DFT results

Q: What does HSE06 hybrid DFT give for FrRbAg2Te2 (C2/m)?
A: The atomic volume is 37.3 A^3/atom.

Q: What does DFT (PBEsol) give for BaCaCdSb2 (Cmc21)?
A: The atomic volume is 32.0 A^3/atom.

Task: estimate the DFT (PBEsol) result for Cd4SSe3 (Pmn21) (at 1.5 GPa).
Answer: atomic volume 26.5 A^3/atom

Task: estimate the BEEF-vdW result for Y4SbP2Se (P2/m).
Answer: atomic volume 24.9 A^3/atom

Task: estimate the HSE06 hybrid DFT result for Mg2ScWS6 (R3).
Answer: atomic volume 19.6 A^3/atom

Q: What does r2SCAN meta-GGA give for Co2P2SeS (P21)?
A: The atomic volume is 13.8 A^3/atom.

Task: estimate the r²SCAN+SOC result for CdV4GaC2 (P-6m2).
Answer: atomic volume 12.5 A^3/atom

Task: estimate the DFT (PBEsol) result for CaMg2Sb2 (P-3m1).
Answer: atomic volume 27.8 A^3/atom
Measurements on it find a volume of 28.51 Å³/atom (diffraction).

Q: What does HSE06 hybrid DFT give for Co3PdMn4 (Im-3m) (remark: doubtful)?
A: The atomic volume is 14.5 A^3/atom.

Task: estimate the HISS+SOC result for stannite Cu2CdSiTe4 (I-42m) (+2% biaxial strain in the (110) plane).
Answer: atomic volume 28.7 A^3/atom

Q: What does r2SCAN meta-GGA give for AlBAs2 (R3m)?
A: The atomic volume is 18.2 A^3/atom.

Task: estimate the r2SCAN meta-GGA result for Mg2SnGeAs4 (I-4).
Answer: atomic volume 26.1 A^3/atom

Q: What does mBEEF give for InAlSb2 (P-4m2)?
A: The atomic volume is 32.0 A^3/atom.

Task: estimate the rVV10 result for NOF (P212121) (at 3 GPa).
Answer: atomic volume 11.4 A^3/atom

Q: What does PET-OMAD-S (machine-learned potential) give for NbPt2Al3 (P4/mmm)?
A: The atomic volume is 15.0 A^3/atom.

Q: What does PET-OMat-S (machine-learned potential) give for CoPdNi4 (P2/m)?
A: The atomic volume is 11.6 A^3/atom.

Q: What does DFT-LDA give for WSi2C3 (P63mc)?
A: The atomic volume is 10.9 A^3/atom.

Task: estimate the DFT-LDA result for Pd3In (Pm-3m) ([001] axis strained uniaxially by -1%).
Answer: atomic volume 15.2 A^3/atom

Q: What does AM05 give for B2NP (P-4m2)?
A: The atomic volume is 8.6 A^3/atom.

Q: What does DFT (PBEsol) give for FeRh2In (P4/mmm) (at 12 GPa)?
A: The atomic volume is 13.9 A^3/atom.

Task: estimate the HSE06 hybrid DFT result for ScHfN (P3m1).
Answer: atomic volume 15.8 A^3/atom

Task: estimate the DFT (PBEsol) result for Nb2V2CN3 (Pm).
Answer: atomic volume 9.7 A^3/atom

Q: What does DFT-LDA give for Zr3S5Te (P3m1)?
A: The atomic volume is 22.1 A^3/atom.

Q: What does DFT (PBEsol) give for CaSnS2 (P4/mmm) (-3% biaxial strain in the (001) plane)?
A: The atomic volume is 21.9 A^3/atom.

Q: What does SCAN+rVV10 give for In3Al2As5 (R3m) (at 2 GPa)?
A: The atomic volume is 25.1 A^3/atom.

Task: estimate the r2SCAN meta-GGA result for BaInSb (P3m1).
Answer: atomic volume 36.6 A^3/atom

Task: estimate the AM05 result for V2Ni2PtPd (Pmm2) (biaxially strained by -1.5% in the (100) plane).
Answer: atomic volume 12.3 A^3/atom

Q: What does DFT (PBEsol) give for Fe3PbSn2 (P6/mmm) (remark: not the ground state)?
A: The atomic volume is 17.7 A^3/atom.

Q: What does DFT (PBEsol) give for Nb3Ru6Mn2Fe (Immm)?
A: The atomic volume is 14.3 A^3/atom.

Q: What does vdW-DF give for Ba2AuAs (Fm-3m)?
A: The atomic volume is 34.0 A^3/atom.

Task: estimate the PET-OMat-S (machine-learned potential) result for Al2Sn2Se3S (Fmm2).
Answer: atomic volume 26.4 A^3/atom

Task: estimate the HSE06+D3(BJ) result for TiTe2Se (P21/m).
Answer: atomic volume 22.5 A^3/atom